trigonal SnMgN2 in P3m1 by PET-OMat-S (machine-learned potential) (remark: without LO-TO splitting) => ω_max(Γ) 629 cm^-1
hexagonal GeC11 in P-6m2 by GFN1-xTB (tight binding) (remark: without LO-TO splitting) => ω_max(Γ) 2217 cm^-1
PtSe2, freestanding sheet, strained +1.5% along both in-plane axes by r²SCAN (remark: without LO-TO splitting) => ω_max(Γ) 229 cm^-1
trigonal InAl2Ga3N3P3 in P31m by PET-MAD-S 1.6 (machine-learned potential) (remark: without LO-TO splitting) => ω_max(Γ) 579 cm^-1
ZnTe in F-43m by DFT-LDA (remark: without LO-TO splitting) => ω_max(Γ) 194 cm^-1 [experiment: highest zone-centre phonon = 176.8 cm⁻¹ (inelastic neutron scattering at room temperature)]
orthorhombic Al2In3P2Sb3 in Imm2 by PET-OMat-S (machine-learned potential) (remark: without LO-TO splitting) => ω_max(Γ) 344 cm^-1
tetragonal AlIn2SbAs2 in I-4m2, -1% equibiaxial strain in (001) by PET-OMat-S (machine-learned potential) (remark: without LO-TO splitting) => ω_max(Γ) 324 cm^-1
trigonal ordered Mg0.5Zn0.5O in P3m1, +1% equibiaxial strain in (0001) by PBEsol+D3 (remark: without LO-TO splitting) => ω_max(Γ) 561 cm^-1
monoclinic HfTiCN in Cm by PET-MAD-S 1.6 (machine-learned potential) (remark: without LO-TO splitting) => ω_max(Γ) 689 cm^-1
Sc2S2Se in P-3m1 by PET-OMat-S+D3(BJ) (machine-learned potential) (remark: without LO-TO splitting) => ω_max(Γ) 372 cm^-1
anatase TiO2, +2% uniaxial deformation along [110] by PET-OMat-S+D3(BJ) (machine-learned potential) (remark: without LO-TO splitting) => ω_max(Γ) 613 cm^-1 [experiment: unstrained TiO2 (anatase, I41/amd): highest zone-centre phonon = 639 cm⁻¹ (powder, Raman)]
paraelectric TaLiO3, -1.5% uniaxial deformation along [1-100] by SevenNet-l3i5 (machine-learned potential) (remark: without LO-TO splitting) => ω_max(Γ) 889 cm^-1
Sn3SiS4Se4 in P-3m1 by PET-OMAD-S+D3(BJ) (machine-learned potential) (remark: without LO-TO splitting) => ω_max(Γ) 458 cm^-1
trigonal ordered CdSe0.5Te0.5 in P3m1 by GGA-PBEsol (remark: without LO-TO splitting) => ω_max(Γ) 176 cm^-1
tetragonal BiOCl by PBE+D3(BJ) (remark: without LO-TO splitting) => ω_max(Γ) 466 cm^-1
trigonal MoSiC2 in P3m1, +3% equibiaxial strain in (10-10) by GGA-PBEsol (remark: without LO-TO splitting) => ω_max(Γ) 759 cm^-1
TaP in P-6m2, +2.4% biaxial strain in the (0001) plane by PET-OMat-S (machine-learned potential) (remark: without LO-TO splitting) => ω_max(Γ) 361 cm^-1 [experiment: unstrained TaP (non-centrosymmetric body-centred tetragonal (NbAs type), I41md): highest zone-centre phonon = 410.9 cm⁻¹ (single crystal, 300 K, polarized micro-Raman)]
tetragonal TiZrSr2O6 in P4/mmm, at p = 15 GPa by GGA-PBE (remark: without LO-TO splitting) => ω_max(Γ) 886 cm^-1
HfSe2, freestanding sheet, +2.4% in-plane uniaxial strain perpendicular to the shortest lattice vector by r²SCAN (remark: without LO-TO splitting) => ω_max(Γ) 225 cm^-1
rhombohedral ordered Ga0.5Al0.5P in R3m by GGA-PBEsol (remark: without LO-TO splitting) => ω_max(Γ) 437 cm^-1
cubic BiPb2GaO6 in Fm-3m by SevenNet-l3i5 (machine-learned potential) (remark: without LO-TO splitting) => ω_max(Γ) 694 cm^-1
monoclinic Al3Ga2InP6 in Pm by r²SCAN (remark: without LO-TO splitting) => ω_max(Γ) 445 cm^-1
orthorhombic VGeSi in Fdd2 by SevenNet-l3i5 (machine-learned potential) (remark: without LO-TO splitting) => ω_max(Γ) 400 cm^-1
epsilon-FeSi in P2_13, +1.6% uniaxial deformation along [001] by CHGNet 0.3.0 (machine-learned potential) (remark: without LO-TO splitting) => ω_max(Γ) 246 cm^-1 [experiment: unstrained FeSi (cubic B20, P213): highest zone-centre phonon = 436 cm⁻¹ (Raman scattering)]